1. Hf₃Zr₂Ga₃ in P6₃/mcm, No. 193: r2SCAN states at Fermi level with spin-orbit coupling 0.63 per eV per atom
2. Zr4AuGe in P4/mcc: r2SCAN resistivity times mean free path along worst axis 23.2 ×10⁻¹⁶ Ω m²
3. BaIn₄ in C2/m, No. 12: r2SCAN plasma frequency 3.60 eV, rms Fermi velocity 7.34 ×10⁵ m/s, resistivity times mean free path 29.7 ×10⁻¹⁶ Ω m², lowest plasma frequency 2.63 eV, highest plasma frequency 4.12 eV, resistivity times mean free path along best axis 23.1 ×10⁻¹⁶ Ω m²
4. RbZnScCl₆ in P-31c, No. 163: r2SCAN+rVV10 field gradient Vzz (Rb) -3.18 ×10²¹ V/m², field gradient's asymmetry (Rb) 0.00, quadrupole coupling size (Rb) 10.3 MHz, highest NQR line (Rb) 5.13 MHz, field gradient Vzz (Zn) -0.24 ×10²¹ V/m², field gradient's asymmetry (Zn) 0.00
5. DyRuGa₃ in Pm-3m, No. 221: r2SCAN shear modulus 66.4 GPa, Young's modulus 169 GPa, Poisson ratio 0.27, density 9.09 g/cm³, hydrostatic bulk modulus 123 GPa, universal anisotropy index 0.45
6. C₈H₁₅N₃O₂S in P-1, No. 2: r2SCAN+rVV10 electron density of states mass 5.3 m_e, effective density of conduction states at 300 K 3e+20 per cm³, distance to the next conduction band 0.11 eV, hole density of states mass 13 m_e, effective density of valence states at 300 K 1.2e+21 per cm³, distance to the next valence band 0.04 eV
7. ZrNb₃C₄ in R-3m, No. 166: r2SCAN elastic constant (C11) 552 GPa, elastic constant (C12) 146 GPa, elastic constant (C13) 173 GPa, elastic constant (C33) 534 GPa, elastic constant (C44) 228 GPa, elastic constant (C14) -34.2 GPa
8. Rb₃ScSb₂ in Ibam, No. 72: r2SCAN+rVV10 electron mass (along a) 0.63 m_e, electron mass (along b) 0.98 m_e, electron mass (along c) 1.1 m_e
9. Bi2Se3 in P21/m: r2SCAN+rVV10 distance to the next valence band 0.25 eV
10. Sr₃Pd₇Ag₂ in R-3m, No. 166: r2SCAN mean interband ε2 from 800 to 2500 nm 28
11. MoSn₂ in P6₂22, No. 180: r2SCAN states at Fermi level with spin-orbit coupling 0.40 per eV per atom
12. Ca₇Mg₆Si₁₄ in P6/mmm, No. 191: r2SCAN plasma frequency 2.52 eV, rms Fermi velocity 6.18 ×10⁵ m/s, resistivity times mean free path 48.9 ×10⁻¹⁶ Ω m², lowest plasma frequency 1.23 eV, highest plasma frequency 3.99 eV, resistivity times mean free path along best axis 20.0 ×10⁻¹⁶ Ω m²
13. Cu₂V₂O₇ in C2/c, No. 15: r2SCAN bulk modulus 52 GPa [observed: bulk modulus 53.9 GPa (single crystal, single-crystal X-ray diffraction in helium)]
14. CsCuZnS₂ in Cmme, No. 67: r2SCAN+rVV10 electron mass (along b) 0.42 m_e, electron mass (along c) 0.44 m_e, electron mass (along a) 0.50 m_e
15. V₂RhAu in P4/mmm, No. 123: r2SCAN states at Fermi level with spin-orbit coupling 0.85 per eV per atom
16. CaAu₂In in P6₃/mmc, No. 194: r2SCAN interband ε2 (0.5 eV) 74, interband ε2 (0.75 eV) 83, interband ε2 (1 eV) 38, interband ε2 (1.25 eV) 21, interband ε2 (1.5 eV) 13, interband ε2 (2 eV) 7.5